First-principles data

compound  symmetry  system  functional  average volume per atom [Å³ per atom]  experiment
2H beta-gallium selenide  -  -  r²SCAN+D4  24.7  volume 24.24 Å³/atom (diffraction)
CaCu2O2  No. 141  under biaxial strain of -1% in the (001) plane  PBE  13.4  -
2H-CuGaO2  P63/mmc  -1% biaxial strain in the (0001) plane  WC  10.9  unstrained CuGaO2 (R-3m): volume 11.32 Å³/atom (diffraction)
hcp copper  -  -  PBEsol  11.5  Cu (Fm-3m): volume 11.60 Å³/atom (diffraction)
TiTaGe2Si2  No. 22  -  PET-OMat-S (machine-learned potential)  15.4  -
Hg4SSeTe2  Pm  -  PBEsol  30.9  -
SnSi2Ge3  No. 156  under biaxial strain of +0.5% in the (0001) plane  r2SCAN  23.8  -
SnCd2Te3  No. 139  -  PET-MAD-S 1.6 (machine-learned potential)  29.5  -
ZnSiN2  R3m  +1.5% biaxial strain in the (10-10) plane  PET-OMAD-S (machine-learned potential)  10.7  -
SnGe3Se4  No. 12  -  PET-OMAD-S (machine-learned potential)  22.6  -
B2 CoTi  -  -  EAM (force field)  14.2  -
LiIn  Fd-3m  -  PET-OMAD-S (machine-learned potential)  19.5  volume 19.53 Å³/atom (diffraction)